Computed values

Mo2 Re1 Te8 V1 (space group No. 44), -1% isotropic strain within the (010) plane
functional: rev-vdW-DF2
atomic volume: 24.7 Å^3/atom

Ca2MgZnN (space group P4/mmm)
functional: r²SCAN+SOC
atomic volume: 20.4 Å^3/atom

Nb2O5 (niobia) (space group No. 2), at a pressure of 4 GPa
functional: HSE06+D3
atomic volume: 12.1 Å^3/atom
experimental value: Nb2O5 (C2/c) at ambient pressure: volume = 11.91 Å³/atom (diffraction)

Ge3 S1 Se4 Sn2 (space group No. 160), +2.4% isotropic strain within the (10-10) plane
functional: MACE-MPA-0 (machine-learned potential)
atomic volume: 25.4 Å^3/atom

Ag1 Cu7 (space group No. 187), -0.75% isotropic strain within the (10-10) plane
functional: r²SCAN
atomic volume: 12.2 Å^3/atom

Cu3 Ir1 Sc4 (space group No. 139), ordered, space group I4/mmm, 50% unlike pairs
functional: r²SCAN
atomic volume: 16.8 Å^3/atom

Pd3Au2Al (space group Cmmm), -1% biaxial strain in the (001) plane
functional: PBEsol
atomic volume: 15.1 Å^3/atom

Al1 As4 Ga2 In1 (space group No. 6), +0.75% [100] uniaxial strain
functional: r²SCAN
atomic volume: 24.2 Å^3/atom

In7AlN8 (space group Amm2)
functional: PBEsol
atomic volume: 14.8 Å^3/atom

PuAu5 (space group P6/mmm)
functional: SCAN+rVV10
atomic volume: 19.9 Å^3/atom

Cs3 F6 Rh1 (space group No. 12), +2% [010] uniaxial strain
functional: SevenNet-0 (machine-learned potential)
atomic volume: 22.4 Å^3/atom

Cu4 Pb1 Zn1 (space group No. 2)
functional: PBEsol
atomic volume: 14.4 Å^3/atom

HfZrSn2S8 (space group C2/m), -2.4% biaxial strain in the (001) plane
functional: SevenNet-l3i5 (machine-learned potential)
atomic volume: 23.4 Å^3/atom

Xe (xenon) (space group No. 225)
functional: rVV10
atomic volume: 54.4 Å^3/atom

scheelite-type barium molybdate(VI) (space group No. 88), +3% [100] uniaxial strain
functional: r²SCAN
atomic volume: 16.9 Å^3/atom
experimental value: unstrained BaMoO4 (I41/a): volume = 16.67 Å³/atom (298 K, diffraction)

Mo1 Nb1 Se6 W1 (space group No. 156)
functional: rVV10
atomic volume: 21.7 Å^3/atom

Ba2 Se3 Sr2 Te1 (space group No. 47), -1% isotropic strain within the (001) plane
functional: HSE06
atomic volume: 35.2 Å^3/atom

Nb1 Re1 S4 (space group No. 160)
functional: rev-vdW-DF2
atomic volume: 18.0 Å^3/atom

ordered ZrSe0.75S0.25 (space group No. 5)
functional: r²SCAN
atomic volume: 19.6 Å^3/atom

Ga4 Ta3 (space group No. 71)
functional: PBEsol
atomic volume: 15.9 Å^3/atom

Hg3 Mg1 Se2 Te2 (space group No. 156)
functional: PET-OMat-S (machine-learned potential)
atomic volume: 33.2 Å^3/atom

InGa5P2Sb4 (space group P3m1), -1.5% biaxial strain in the (0001) plane
functional: PBEsol
atomic volume: 25.9 Å^3/atom

Bi1 Cu2 O2 Se2 Y1 (space group No. 35), chemically ordered, P4mm
functional: SevenNet-0 (machine-learned potential)
atomic volume: 17.1 Å^3/atom

Cd3 Ir4 Si1 (space group No. 139)
functional: PBEsol
atomic volume: 15.3 Å^3/atom